First-principles data

We ran r2SCAN meta-GGA on ScInO3 (R32) and found that its formation energy is -2.84 eV per atom.
We ran DFT (PBEsol) on the (0001) surface of α-Ga2O3 (R-3c) (9.0 Å film) and found that its VBM depth below vacuum is 6.94 eV.
We ran revPBE on ScVB₄ (No. 47) and found that its density of states N(E) averaged over approximately EF ± 0.4 eV is 0.238 states/eV per atom.
We ran PBE+D3(BJ) on a neutral Ti vacancy defect (Vac_{Ti}) in ZrTiS₂Se₂ (No. 164) (24-atom supercell, elemental reference states) and found that its energy of formation is 7.23 eV.
When a neutral Hf vacancy in Hf2NP (R-3m) (28-atom cell) is calculated with DFT (PBE), the average outward displacement of the defect's nearest neighbors is 0.127 Å and the max. displacement of host atoms is 0.128 Å.
When Ag2CO3 (P21/m) is measured, the volume is 12.57 Å³/atom (diffraction). We ran r2SCAN+D3(BJ) on monoclinic Ag₂CO₃ and found that its average volume per atom is 12.2 Å³ per atom.
When a (112̄0) slab of Cd₂Zn₂SeTe₃ (No. 160) (4.4 Å thick film) is calculated with DFT (PBE), the E_surf is 0.17 J m⁻².
We ran DFT (PBE) on a (001) slab of HfTiO₄ (No. 13) (10.2 Å thick film) and found that its VBM depth below vacuum is 6.77 eV.
We ran DFT (PBE) on a neutral Te-on-Se antisite defect (Te_{Se}) in a sheet of Zr₂S₂SeTe (supercell of 36 atoms) and found that its separation of the outermost nuclei along the surface normal is 3.307 Å, its average outward displacement of the defect's nearest neighbors is 0.025 Å and its max. displacement of host atoms is 0.039 Å.
We ran r2SCAN+rVV10 on GaAl₃PSb₂As (No. 6) (remark: doubtful: it includes the strain energy of another functional's geometry) and found that its GaAl₃PAs₃–GaAl₃PSb₃ mixing energy (Pm endmembers as reference) is 4.975 meV/atom.
We ran LDA+U on Sb substituting for Ge (Sb_{Ge}) (site 1 of 2) in HfTiGe₂O₈ (No. 119) (sublattice concentration 1/4) (remark: doubtful) and found that its net spin magnetization integrated over the cell is 0.111 μB and its maximum local spin moment is 0.023 μB.
When a (001) slab of B20 MnSi (No. 198) (4.5 Å thick film) is calculated with DFT (PBE), the E_surf is 2.02 J m⁻².
When the (100) surface of MnCoSi (Pnma) (8.4 Å film) is calculated with DFT (PBEsol), the total magnetic moment per atom is 1.30 μB/atom.
We ran r2SCAN meta-GGA on TaNbWVO8 (Pm) and found that its density of states N(E) averaged over approximately EF ± 0.4 eV is 0.384 states/eV per atom, its spin polarization near the Fermi level is 34.73 % and its maximum local spin moment is 1.285 μB.
We ran DFT (PBE) on the (110) surface of Nb (Im-3m) (9.4 Å film) and found that its density of states N(E) averaged over approximately EF ± 0.2 eV is 1.348 states/eV per atom.
When a (110) slab of L10 CoPt (No. 123) (11.3 Å thick film) is calculated with DFT (PBEsol), the total magnetic moment per atom is 1.13 μB/atom.
We ran HSE06 hybrid DFT on a (112̄0) slab of Pb₄SnTe₅ (No. 166) (4.5 Å thick film) and found that its CBM depth below vacuum is 3.47 eV.
When a two-dimensional crystal of hexagonal GaS (4L) is calculated with DFT-LDA, the CBM depth below vacuum is 4.35 eV.
We ran DFT (PBE) on the (100) surface of R-Nb2O5 (C2/m) (6.5 Å film) and found that its E_surf is 0.65 J m⁻².
We ran PET-OMat-S (machine-learned potential) on a (101̄0) slab of RbFeMo₂O₈ (No. 164) (4.9 Å thick film) and found that its E_surf is 1.77 J m⁻².
When MgInAlO₄ (No. 160) is calculated with DFT (PBEsol), the calculated smallest direct gap is 2.784 eV.
When Mg substituting for Cd (Mg_{Cd}) (site 3 of 4) in Cd₆SSe₅ (No. 146) (sublattice concentration 1/12) is calculated with AM05 (remark: doubtful: it includes the strain energy of another functional's geometry), the ΔE_sub is -1.22 eV.
When a (112̄0) slab of Mn₂SbBi (No. 187) (4.2 Å thick film) is calculated with DFT (PBE), the calculated energy gap is 0.00 eV.
When the (010) surface of Zn4S3Se (Cm) (3.9 Å film) is calculated with DFT-LDA, the calculated energy gap is 3.05 eV.
We ran DFT (PBEsol) on a (100) slab of Cd₂HgSSe₂ (No. 44) (8.5 Å thick film) and found that its CBM depth below vacuum is 4.56 eV.
We ran MACE-MPA-0 (machine-learned potential) on Na₄Mg₂SeS₃ (No. 42) and found that its bulk elastic modulus is 28 GPa.
When Si substituting for N (Si_{N}) in GaAlNP (No. 25) (12.5% Si doping) is calculated with DFT (PBEsol) (remark: doubtful: the average over energy may be far from the value at the Fermi level itself, and can even change the other way), the density of states N(E) averaged over approximately EF ± 0.4 eV is 0.113 states/eV per atom.
When a (001) slab of GeSiO₄ (No. 113) (16.7 Å thick film) is calculated with HSE06 hybrid DFT, the CBM depth below vacuum is 4.92 eV.
When Zr substituting for In (Zr_{In}) (site 1 of 2) in defect chalcopyrite HgIn₂Te₄ (25% Zr doping) is calculated with r2SCAN meta-GGA, the lattice parameter a is 6.364 Å, the c-axis length is 12.73 Å, the mean dopant–neighbour distance over the 4 closest atoms is 2.780 Å and the volumetric strain based on volume per atom is 1.463 %.
When Sb substituting for Sn (Sb_{Sn}) in 2H-SnS₂ (sublattice concentration 1/9) is calculated with PBE+D3(BJ), the ΔE_sub is 1.05 eV.
We ran DFT (PBEsol) on a neutral Sc-on-In antisite defect (Sc_{In}) (site 2 of 2) in Sc₂In₂AlN₅ (No. 44) (30-atom supercell, elemental reference states) and found that its energy of formation is -4.74 eV.
When a neutral Sb vacancy defect (Vac_{Sb}) in a sheet of InSbTe₃ (supercell of 20 atoms) is calculated with DFT (PBEsol) (remark: doubtful), the vacuum work function is 4.99 eV.